{"formula": "Hf₃Co₆Al₂In", "sg": "Immm, no. 71", "xc": "PBEsol+SOC", "density of states within about 0.4 eV of the Fermi level [states/eV per atom]": 0.582, "largest spin moment on one atom [μB]": 0.586, "largest orbital moment on one atom, in size [μB]": 0.030}
{"formula": "Ti₂Pd₃", "sg": "C2/m, no. 12", "xc": "r2SCAN", "volume [Å³/atom]": 15.2, "lab value": "Ti2Pd3 (Cmcm): volume = 15.33 Å³/atom (diffraction)"}